Computed values

We ran SevenNet-l3i5 (machine-learned potential) on Mn2AlGe (I4mm, No. 107) (+2% uniaxial strain along [110]) (remark: without LO-TO splitting) and found that its maximum zone-center phonon frequency (no LO-TO splitting) is 410 cm^-1.
When Ba2IrCu (R3m, No. 160) is calculated with SOGGA11, the atomic volume is 39.8 Å3/atom.
When Ga3AlP3Sb (Amm2) is calculated with PBEsol, the atomic volume is 22.1 Å3/atom.
We ran HSE06 on Ni2CuGa (P4/mmm, No. 123) and found that its minimum optical phonon frequency ω_min at the Γ point (imaginary modes negative) is 141.4 cm^-1.
Experimentally, unstrained ZrC (Fm-3m) has a zone-centre TO phonon of 13 THz (zone-centre optical mode, TO and LO not distinguished). We ran r²SCAN on B1 zirconium monocarbide (+2% uniaxial strain along [111], other dimensions held) (remark: without LO-TO splitting) and found that its maximum zone-center phonon frequency (no LO-TO splitting) is 397 cm^-1.
When In3Bi2 (P-3m1, No. 164) is calculated with PBEsol, the calculated energy band gap is 0.00 eV.
Measurements on NaCN (Fm-3m) find a refractive index of 1.452 (at 589 nm, 298 K). We ran HSE06+BSE on low-temperature orthorhombic NaCN (Pmmn) and found that its binding energy of the lowest zero-momentum exciton is 2.940 eV, its first bright exciton energy EX is 4.127 eV and its n_BSE(589 nm) is 1.651.
We ran PBEsol on CaTl2I4 (C2/m, No. 12) (-3.6% uniaxial strain along [010], other dimensions held) and found that its minimum optical phonon frequency ω_min at the Γ point (imaginary modes negative) is 24.12 cm^-1, its average electronic part of the relative permittivity is 5.186 and its static refractive index n(0) averaged over directions is 2.277.
In the lab, CdTiO3 (Pnma) shows a density of 6.5 g/cm³ (orthorhombic, 298 K) and a = 5.422, b = 7.619, c = 5.307 Å (300 K, high-resolution neutron powder diffraction, on the paper's own axes). When cadmium titanium oxide (Pnma, No. 62) is calculated with PBEsol, the ρ_calc is 6.361 g cm⁻³, the mean NN distance is 2.017 Å, the a-axis lattice constant is 5.409 Å, the b-axis lattice constant is 7.605 Å, the lattice parameter c is 5.287 Å and the average Cd-site bond length (8 nearest neighbors) is 2.455 Å.
When RbLiHgTe2 (Cmme) is calculated with PBEsol+D3(BJ), the calculated energy band gap is 1.38 eV.
When Se5S3 (P1, No. 1) (at 6 GPa) is calculated with HSE06+D3 (remark: without LO-TO splitting), the maximum zone-center phonon frequency (no LO-TO splitting) is 437 cm^-1.
When MnCoNiZn (F-43m) is calculated with HISS (remark: doubtful), the minimum optical phonon frequency ω_min at the Γ point (imaginary modes negative) is 180.8 cm^-1.